Simulation summary

PET-OMAD-S (machine-learned potential) gives orthorhombic Cd4ZnSe2Te3 [#44] (remark: without LO-TO splitting) a top zone-centre optical mode of 188 1/cm.
r2SCAN gives zinc-blende GaAs [F-43m] a volume of 23 Å³/atom. Experimentally, GaAs (F-43m) has a volume of 22.59 Å³/atom (diffraction).
RPBE predicts that hexagonal titanium carbide [#194] has a bulk elastic modulus of 186 GPa. When TiC (NaCl structure, Fm-3m) is measured, the bulk modulus is 242 GPa (from elastic constants).
PBE+D3(BJ) gives a freestanding sheet of Bi3SbTe6 (under an in-plane biaxial strain of -3%) an effective mass of electrons of 0.11 m0.
WC gives orthorhombic HFeO2 [#31] a volume of 7 Å³/atom. In experiments on HFeO2 (Cmc21), the volume is 9.31 Å³/atom (diffraction).
rev-vdW-DF2 predicts that tetragonal MgSn3O4 [#99] (external pressure of 1 GPa) has a unit-cell parameter a of 3.861 Å, a length of lattice vector c of 9.190 Å, a calculated density of 5.388 g/cm3, an average nearest-neighbour interatomic distance of 2.142 Å, a minimum first-shell coordination distance d_min of O of 1.982 Å and a largest O–ligand distance in the first coordination shell of 2.269 Å.
AM05 predicts that tetragonal ordered W0.75Mo0.25O3 [#123] (remark: doubtful: the gap is so narrow that the bands may be crossed or inverted) has a theoretical electronic band gap of 0.1 eV.
WC predicts that cubic Cs2TeBrF6 [#225] (remark: doubtful: it includes the strain energy of another functional's geometry) has an E_form of -2.1 eV atom⁻¹.
PBE predicts that rhombohedral ordered Hg0.5Zn0.5S [#160] has a volume of 23 Å³/atom.
r2SCAN predicts that Pb2ZrTiO6 [Pmm2] has a theoretical minimum direct band gap of 2.726 eV.
WC predicts that orthorhombic LiZrNbAg [#25] ((100) plane strained biaxially by +1%) has a theoretical electronic band gap of 0.0 eV.
PBE predicts that orthorhombic Hf2NiCu [#38] ((001) plane strained biaxially by -1%) has a DOS within ~0.2 eV of EF of 0.979 states/eV per atom, an avg. Fermi velocity vF of 2.172 10⁵ m/s, a strain energy of 1.616 meV per atom and an average of the two in-plane principal stresses (tension taken as positive) of -2.220 GPa.
TPSS gives MgZn2In2O6 [R3m] (+2.4% biaxial strain in the (0001) plane) an effective mass of electrons of 0.19 m0.
r2SCAN predicts that Si7Ge3Sn4 [R3m] (at 4.5 GPa) has a DOS within ~0.4 eV of EF of 0.102 states/eV per atom.
MACE-MPA-0 (machine-learned potential) predicts that rhombohedral Zn2ScAl3O8 [#166] has a volume of 10 Å³/atom.
PBE gives CuCdSn2O6 [R3] a volume of 13 Å³/atom.
PBE+U gives monoclinic Sr3MnO4F [#9] a net magnetic moment μ of 0.4 Bohr magnetons per atom.
LDA (VWN) gives trigonal Rh4CoAl3 [#156] a DOS within ~0.2 eV of EF of 0.681 states/eV per atom, a spin polarisation in the vicinity of the Fermi level of -13.19 % and a maximum site-projected spin moment of 1.020 μ_B.
PBEsol gives tetragonal Li4AsH [#88] (uniaxial strain ε = -0.75% along [001]) an effective mass of electrons of 0.30 m0.
HSEsol gives tetragonal Ba2HfZrO6 [#123] a theoretical minimum direct band gap of 4.994 eV.
GW (G0W0@PBE) gives 3R-molybdenum disulfide (external pressure of 0.5 GPa) a theoretical minimum direct band gap of 2.310 eV.
PBEsol gives tetragonal lanthanum oxychloride [#129] a volume of 19 Å³/atom. Measurements on LaOCl (P4/nmm) find a volume of 19.47 Å³/atom (293 K, diffraction).
LDA predicts that orthorhombic HfSi2O6 [#21] has a unit-cell parameter a of 5.155 Å, a lattice parameter b of 9.771 Å, a length of lattice vector c of 5.954 Å, a calculated density of 3.661 g/cm3, an average nearest-neighbour interatomic distance of 1.648 Å and a minimum first-shell coordination distance d_min of Hf of 1.917 Å.
RPBE predicts that In2Al2NAs3 [Pm] has a DOS within ~0.2 eV of EF of 0.083 states/eV per atom.